First-principles data

| formula | symmetry | system | measured | theory | remark | highest optical phonon frequency at Γ [cm⁻¹] |
|---|---|---|---|---|---|---|
| ZnAl2SeS3 | Cm, #8 | - | - | r2SCAN | without LO-TO splitting | 466 |
| MgBiO3 | R-3, #148 | - | - | r2SCAN+D4 | without LO-TO splitting | 594 |
| CaCo3SnGe | P-6m2 | on the lattice of CaRh3SnGe | - | HSE06 | doubtful; without LO-TO splitting | 269 |
| BP | P-6m2 | -1% uniaxial strain along [1-100] | unstrained BP (zinc blende, F-43m): highest zone-centre phonon 794 cm⁻¹ (300 K, Raman scattering) | GFN1-xTB (tight binding) | without LO-TO splitting | 941 |
| MgHfPd2 | Fm-3m, #225 | +1% biaxial strain in the (111) plane | - | PBEsol | without LO-TO splitting | 272 |
| 1T-VS2 | - | - | highest zone-centre phonon 390 cm⁻¹ (powder, 5 K, far-infrared absorption in a CsI pellet) | HSE06+D3(BJ) | without LO-TO splitting | 443 |
| CdSbI | P21/m | - | - | PET-OMAD-S+D3(BJ) (machine-learned potential) | doubtful; without LO-TO splitting | 191 |
| Ba2CoAgC | P4/mmm | - | - | r2SCAN | without LO-TO splitting | 654 |
| IrPdCuAl | F-43m, #216 | -1% uniaxial strain along [110] | - | MACE-MPA-0 (machine-learned potential) | without LO-TO splitting | 265 |
| TiSi3O8 | P2/m, #10 | - | - | r2SCAN | without LO-TO splitting | 953 |
| SrTiO3 | R-3, #148 | +1.5% biaxial strain in the (10-10) plane | unstrained SrTiO3 (cubic perovskite, Pm-3m): highest zone-centre phonon 546 cm⁻¹ (earlier experimental reports) | r2SCAN | without LO-TO splitting | 693 |
| CdZn2S3 | P3m1 | +0.8% biaxial strain in the (11-20) plane | - | PBEsol | without LO-TO splitting | 333 |
| Cu2ZnSiSe2Te2 | Fmm2 | -2% uniaxial strain along [001] | - | r2SCAN | without LO-TO splitting | 371 |
| Zr5Cd | Cmmm, #65 | - | - | PET-OMat-S (machine-learned potential) | without LO-TO splitting | 179 |
| Na2TlNbO4 | I-42m, #121 | - | - | r2SCAN | without LO-TO splitting | 806 |
| Zn2As2O7 | C2/m, #12 | on the lattice of Mn2As2O7 | - | PET-OMat-S (machine-learned potential) | without LO-TO splitting | 887 |
| YHBr2 | P63/mmc | +2.4% biaxial strain in the (0001) plane | - | PET-MAD-S 1.6+D3(BJ) (machine-learned potential) | without LO-TO splitting | 1034 |
| AgCuHgPbTe4 | I-4 | - | - | PET-OMat-S (machine-learned potential) | without LO-TO splitting | 161 |
| PbSnSSe | R3m, #160 | +0.8% biaxial strain in the (0001) plane | - | r2SCAN | without LO-TO splitting | 225 |
| 1T-NbSe2 | P-3m1, #164 | +3.6% shear strain between [11-20] and [0001] | - | BEEF-vdW | without LO-TO splitting | 297 |
| Sc2CdO4 | R3m, #160 | - | - | r2SCAN+D3(BJ)-ATM | without LO-TO splitting | 624 |
| TaZr2Te6 | P-3m1, #164 | - | - | rVV10 | without LO-TO splitting | 219 |
| Ta3Mn | P4/mmm | - | - | r2SCAN | without LO-TO splitting | 267 |
| SiO2 | P21, #4 | at 16 GPa | SiO2 (P42/mnm) at ambient pressure: highest zone-centre phonon 966.2 cm⁻¹ (Raman) | r2SCAN | without LO-TO splitting | 1315 |
| CoCu3 | R-3m | on the lattice of CoPt3 | - | PBEsol | without LO-TO splitting | 157 |
| Ga2AlBP4 | Amm2, #38 | -3% uniaxial strain along [010] | - | PBEsol | without LO-TO splitting | 642 |
| Pb2ZnO2Br2 | C2/m, #12 | on the lattice of Pb2ZnO2I2 | - | LDA | without LO-TO splitting | 518 |
| SrCaAl4O8 | F-43m, #216 | - | - | PBEsol | without LO-TO splitting | 780 |
| Na2CaSnCl6 | R3, #146 | - | - | r2SCAN | without LO-TO splitting | 232 |
| Y2NiGe | Amm2, #38 | - | - | r2SCAN | without LO-TO splitting | 205 |
| SrMg2Pb2 | I4/mmm | - | - | HISS | without LO-TO splitting | 277 |
| Ca4GeP | P4/mmm | - | - | PBEsol | without LO-TO splitting | 226 |